Simulation summary

Crystal, Space group, System, Method, Remark, Result, expt.
monoclinic MgZnPI, #6, 3 + 3 superlattice, PBEsol, -, average nearest-neighbor distance for zinc atoms 2.280 Å; average nearest-neighbor distance for magnesium atoms 2.430 Å, -
Mg2Zn2SSe2Te, P-421m, 2 + 2 superlattice, MACE-MPA-0 (machine-learned potential), -, formation enthalpy -0.92 eV/atom, -
aluminum nitride, -, -, GLLB-SC, -, calculated electronic band gap 6.29 eV, "band gap 6.2 eV (wurtzite, 300 K, direct)"
CoNiCu2, P2/c, 2 + 2 superlattice, PBE, -, average DOS within approximately ±0.4 eV of the Fermi level 0.857 states/eV per atom; degree of spin polarisation around EF -54.69 %; largest atomic spin magnetic moment 1.653 Bohr magnetons, -
BaSrZn2N2F2, P4mm, 1 + 1 superlattice, GW (G₀W₀@PBE), -, calculated electronic band gap 2.03 eV, -
molybdenum ditelluride, -, "two-dimensional crystal, two layers, turned 180°, Te over Mo", r2SCAN, -, calculated electronic band gap 1.08 eV, -
MoSSe, -, "two-dimensional crystal, two layers, parallel, S over Mo", PBE+D3(BJ), doubtful, ionization potential (IP) 4.47 eV, -
Fe2TeSeS2, Pm, 1 + 1 superlattice, MACE-MPA-0 (machine-learned potential), -, formation enthalpy -0.30 eV/atom, -
monoclinic palladium chloride, #15, -, LDA, -, mean atomic volume 20.8 Å³/atom, PdCl2 (Pnnm): volume 23.33 Å³/atom (diffraction)
TaS2, -, "sheet, two layers, turned 180°, S over Ta", rev-vdW-DF2, -, WF 6.13 eV, -
hexagonal Sc2In, #194, -, AM05, doubtful, average DOS within approximately ±0.4 eV of the Fermi level 1.136 states/eV per atom, -
trigonal Hf2S2TeSe, #156, 1 + 1 superlattice, PBE+D3(BJ), -, formation enthalpy -1.38 eV/atom, -
WS2, -, "sheet, two layers, turned 180°, S over S", PBE+D3(BJ), -, unit-cell parameter a 3.157 Å; mean nearest-neighbour (NN) spacing 2.409 Å; vertical height h between the lowest and highest atoms 9.793 Å; distance between the centres of the two layers 6.641 Å, -
Na2Bi2S3Se, Imm2, -, PET-OMAD-S (machine-learned potential), -, mean atomic volume 23.7 Å³/atom, -
EuIn2Si2, P4mm, -, PBEsol, -, mean atomic volume 27.3 Å³/atom, -
MgSn2Br6, P-31m, -, PBEsol+D3(BJ), -, harmonic average of the effective mass of holes over crystal directions 0.460 mₑ, -
orthorhombic NbWSSe3, #25, -, r2SCAN+rVV10, -, unit-cell parameter a 3.357 Å; b lattice parameter 12.80 Å; c 5.809 Å; ρ_calc 7.262 g/cc; mean nearest-neighbour (NN) spacing 2.501 Å; W–neighbour distance averaged over the 6 closest atoms 2.521 Å, -
monoclinic CsKPtC2, #13, 2 + 2 superlattice, PET-OMAD-S (machine-learned potential), -, formation enthalpy -0.04 eV/atom, -
tetragonal RuIr, #123, 1 + 1 superlattice, LDA, -, average DOS within approximately ±0.4 eV of the Fermi level 0.888 states/eV per atom; isotropically averaged Drude plasma energy 10.22 eV; in-plane Drude plasma frequency 10.31 eV; free-carrier plasma energy in the c direction 10.04 eV; orientation-averaged ρλ product 3.861 10⁻¹⁶ Ω m²; in-plane ρ0 × λ (⊥ c) 3.764 10⁻¹⁶ Ω m², -
tetragonal Sc2AlInN4, #119, 1 + 1 superlattice, mBJ, -, effective mass of electrons 0.57 mₑ, -
CsSnBrCl2 perovskite, #123, -, PBE, -, formation enthalpy -1.44 eV/atom, -
tetragonal In2PAs, #115, -, r2SCAN, -, unit-cell parameter a 4.247 Å; c 6.005 Å; ρ_calc 5.144 g/cc; mean nearest-neighbour (NN) spacing 2.587 Å; As–neighbour distance averaged over the 4 closest atoms 2.629 Å, -
trigonal Mg6O4SeS, #164, 1 + 1 superlattice, PBEsol, -, ρ_calc 3.609 g/cc; mean nearest-neighbour (NN) spacing 2.260 Å; unit-cell parameter a 3.243 Å; c 16.20 Å; S–neighbour distance averaged over the 6 closest atoms 2.460 Å; Se–neighbour distance averaged over the 6 closest atoms 2.584 Å, -
Ce2TeI2, -, two-dimensional crystal, PBEsol, -, total magnetic moment per atom 0.47 μB/atom, -